Computed values

crystal & space group & case & theory & remark & result & lab value \\
\hline
PtCo$_3$Ge$_2$Si$_2$ & Pm & at p = 6 GPa & DFT (PBEsol) & doubtful: the average over energy may be far from the value at the Fermi level itself, and can even change the other way & electronic density of states near the Fermi level (within about 0.2 eV) 0.379 states/eV per atom & - \\
TaVS$_5$ & Pmm2 & - & r2SCAN+D3(BJ)-ATM & - & electronic density of states near the Fermi level (within about 0.2 eV) 0.220 states/eV per atom & - \\
Pt3Zn3Ge2 & Pm & -2.4% biaxial strain in the (001) plane & DFT-LDA & - & electronic density of states near the Fermi level (within about 0.2 eV) 0.312 states/eV per atom & - \\
Ag$_6$InSn & P4/mmm & - & DFT (PBEsol) & - & electronic density of states near the Fermi level (within about 0.2 eV) 0.308 states/eV per atom & - \\
SRO & Pm$\bar{3}$m & fixed SrFeO$_3$ cell & DFT (PBEsol) & doubtful & electronic density of states near the Fermi level (within about 0.2 eV) 0.684 states/eV per atom & - \\
fct iron platinum & - & (001)-plane biaxial strain: +1.5%, cell clamped out of plane & SCAN & - & electronic density of states near the Fermi level (within about 0.2 eV) 0.620 states/eV per atom; avg. Fermi velocity v$_F$ 5.335 10⁵ m/s; spin polarization near the Fermi level -57.12 %; largest local magnetic moment (spin contribution) 3.279 μB; energy relative to the unstrained structure 8.220 meV per atom; avg. in-plane stress (+ = tension) 7.048 GPa & FePt (P4/mmm): ordered moment 2.8 μB (for Fe, by neutron diffraction, on a bulk sample) \\
SnSi$_3$ & P$\bar{4}$m2 & fixed GeSi$_3$ cell & AM05 & doubtful & electronic density of states near the Fermi level (within about 0.2 eV) 0.029 states/eV per atom & - \\
ReSSe & R3m & fixed WSSe cell & PBE+D3(BJ) & - & electronic density of states near the Fermi level (within about 0.2 eV) 0.908 states/eV per atom; avg. Fermi velocity v$_F$ 2.645 10⁵ m/s; Hill-averaged shear modulus G$_H$ 23.17 GPa; Hill Young's modulus E$_H$ 58.34 GPa; second-order elastic constant C$_{11}$ 82.96 GPa; second-order elastic constant C$_{12}$ 7.82 GPa & - \\